DFT results

CrSi (chromium monosilicide) (P2_1/c, No. 14) | SOGGA | volume 11.6 Å³ per atom [measured: CrSi (P213): volume = 12.33 Å³/atom (diffraction)]
Ca2Mg2SiGe (Pmc2_1, No. 26) | MACE-MPA-0 (machine-learned potential) | volume 23.1 Å³ per atom
MgGeH6 (R-3, No. 148) | DFT-PBEsol | volume 8.7 Å³ per atom
BaTiAs2O8 (P-3) | optB86b-vdW | volume 14.2 Å³ per atom
BiF3 (bismuth trifluoride) (Cmcm, No. 63) | MACE-MPA-0+D3(BJ) (machine-learned potential) | volume 13.7 Å³ per atom [measured: BiF3 (Fm-3m): volume = 12.10 Å³/atom (295 K, diffraction)]
NaHg (Pmma), at 4 GPa, started as Cmcm | PET-OMat-S (machine-learned potential) | volume 22.3 Å³ per atom [measured: NaHg (Cmcm) at ambient pressure: volume = 25.26 Å³/atom (diffraction)]
Pt2Sn3 (P2_1/m, No. 11), (010)-plane biaxial strain: +3% | DFT-r2SCAN | volume 23.2 Å³ per atom [measured: unstrained Pt2Sn3 (P63/mmc): volume = 21.08 Å³/atom (diffraction)]
GeRhF6 (R-3, No. 148) | DFT-r2SCAN | volume 12.2 Å³ per atom
scheelite hafnium germanate, (110)-plane biaxial strain: +2.4% | r2SCAN+rVV10 | volume 10.5 Å³ per atom [measured: unstrained HfGeO4 (I41/a): volume = 10.34 Å³/atom (diffraction)]
PtGe3Ni2Si3 (Amm2, No. 38), at 8 GPa | DFT-r2SCAN | volume 14.0 Å³ per atom
Nb7Ni (R-3m, No. 166), uniaxial [11-20] strain of +1% | DFT-HSE06 | volume 17.0 Å³ per atom
La2NiPtGa4Al8 (I4/mmm) | DFT-r2SCAN | volume 18.4 Å³ per atom
Nb2MoSi2 (P4/mbm, No. 127) | PET-OMat-S (machine-learned potential) | volume 15.6 Å³ per atom
Mn8Ge (I4/mmm) | BEEF-vdW | volume 11.2 Å³ per atom
Li3AgLu4Se8 (P-3m1, No. 164) | DFT (LDA) | volume 20.9 Å³ per atom
VPdGa (P63/mmc) | DFT (LDA) (remark: not the ground state; doubtful) | volume 13.6 Å³ per atom
Fe2Co3Ga (C2/m, No. 12) | DFT-HSE06 | volume 12.2 Å³ per atom
Cu3VSe4 (copper vanadium selenide) (Imm2, No. 44) | DFT-r2SCAN | volume 20.9 Å³ per atom
BiSnPS6 (R3, No. 146), (0001)-plane biaxial strain: -1.5% | rev-vdW-DF2 | volume 21.7 Å³ per atom
CoPt3 (Pm-3m, No. 221), uniaxial [110] strain of +0.75% | BEEF-vdW | volume 15.0 Å³ per atom [measured: unstrained CoPt3 (Pm-3m): volume = 14.06 Å³/atom (diffraction)]
YScAu2Cd2 (P4/mmm), +1.5% biaxial strain in the (110) plane | SevenNet-0 (machine-learned potential) | volume 21.9 Å³ per atom
SnPbSe2 (P4/mmm, No. 123) | DFT-PBEsol | volume 27.4 Å³ per atom
ZrMnPt2 (Pmmm) | SevenNet-l3i5 (machine-learned potential) (remark: not the ground state) | volume 16.4 Å³ per atom
Pb3SnS2Se2 (Pmm2, No. 25), uniaxial [100] strain of +0.5% | DFT-PBEsol | volume 26.6 Å³ per atom